Calculated properties

With HSE06, we obtain for SnGeSi6 (P-42m) a V/N of 22.0 Å³ per atom.
Calculations on N1 O1 P1 (P-4) with PET-OMat-S (machine-learned potential) yield a V/N of 13.1 Å³ per atom.
Calculations on CaAg2GeS4 (I222) (-0.75% uniaxial strain along [100]) with MS0 yield a V/N of 22.6 Å³ per atom.
Calculations on In2 Mg3 Ti3 (Amm2) with PET-OMat-S (machine-learned potential) yield a V/N of 19.9 Å³ per atom.
With PBEsol, we obtain for As3 Ga1 In3 Sb1 (Pm) (uniaxial [001] strain of +0.75%) a V/N of 28.4 Å³ per atom.
With r2SCAN+SOC, we obtain for Ga1 Mo1 Rh6 (P4/mmm) a V/N of 13.9 Å³ per atom.
Calculations on Au1 Hf2 W1 (Cmmm) with PBEsol yield a V/N of 18.4 Å³ per atom.
With LDA, we obtain for CdI2-type germanium diiodide (+1.5% equibiaxial strain in (0001)) a V/N of 33.6 Å³ per atom. Measurements on unstrained GeI2 (P-6m2) find a volume of 32.94 Å³/atom (diffraction).
With PET-OMat-S (machine-learned potential), we obtain for Pt6 Si4 Zr1 (P-6m2) a V/N of 15.6 Å³ per atom.
Calculations on cubic lithium bismuthide with PET-MAD-S 1.6 (machine-learned potential) yield a V/N of 18.8 Å³ per atom.
With HSE06, we obtain for Heusler MnCo2Sn (uniaxial [110] strain of -1.5%) (remark: doubtful) a V/N of 14.8 Å³ per atom. As measured, unstrained MnCo2Sn (Fm-3m) has a volume of 13.57 Å³/atom (diffraction).
Calculations on Ba1 F1 Sc1 Si1 (P4/nmm) with r²SCAN yield a V/N of 25.2 Å³ per atom.
Calculations on HfW2TiO8 (Imm2) with SevenNet-0 (machine-learned potential) yield a V/N of 12.1 Å³ per atom.
Calculations on Mo2 Nb1 (Fd-3m) with LDA yield a V/N of 16.5 Å³ per atom.
Calculations on C1 F2 Sc2 (R-3m) (+0.75% equibiaxial strain in (0001)) with r2SCAN+D3(BJ) yield a V/N of 13.1 Å³ per atom.
With r2SCAN+D3(BJ), we obtain for Pt1 S4 Se2 V2 (P3m1) a V/N of 18.9 Å³ per atom.
With r2SCAN+D3(BJ), we obtain for gold(I) cyanide (AuCN) (P6mm) a V/N of 16.4 Å³ per atom.
Calculations on HgSnSe (Cmme) with LDA yield a V/N of 24.3 Å³ per atom.
Calculations on Cu2 La1 Zn2 (I4/mmm) (+1% equibiaxial strain in (110)) with AM05 yield a V/N of 17.7 Å³ per atom.
With PBEsol, we obtain for Nb1 Ni2 Zn1 (P4/mmm) a V/N of 12.7 Å³ per atom.
Calculations on Sc3Pt2Mg (P4/mmm) with r²SCAN yield a V/N of 19.3 Å³ per atom.
With HSE03, we obtain for Al2 Pt1 Rh1 (P4/mmm) a V/N of 13.7 Å³ per atom.
With PET-OMat-S (machine-learned potential), we obtain for Nb5VMo2 (C2) (-4.5% uniaxial strain along [100]) a V/N of 16.9 Å³ per atom.
With LDA, we obtain for SiTe2 (Ibam) a V/N of 32.2 Å³ per atom.
Calculations on Cu1 Ir1 Ti4 (P4/mmm) with r²SCAN yield a V/N of 15.3 Å³ per atom.
Calculations on Ba2 Cd1 O6 Te1 (R-3) with r2SCAN+D3(BJ)-ATM yield a V/N of 14.6 Å³ per atom.
With SevenNet-0 (machine-learned potential), we obtain for Eu1 Rh1 Si1 (P4/nmm) a V/N of 21.0 Å³ per atom.
With r²SCAN, we obtain for K1 Te2 Y1 (R3m) a V/N of 36.1 Å³ per atom.
With revTPSS, we obtain for Ga2 Ir2 Mg1 Y1 (P-3m1) a V/N of 17.3 Å³ per atom.
Calculations on Mg3 O8 Sn2 Zn1 (R-3m) with SevenNet-l3i5 (machine-learned potential) yield a V/N of 11.7 Å³ per atom.
With PET-MAD-S 1.6 (machine-learned potential), we obtain for P1 Zn2 Zr6 (P-62m) a V/N of 19.9 Å³ per atom.
Calculations on Pb2 S1 Sn1 Te2 (P3m1) (+0.8% equibiaxial strain in (0001)) with r²SCAN yield a V/N of 31.6 Å³ per atom.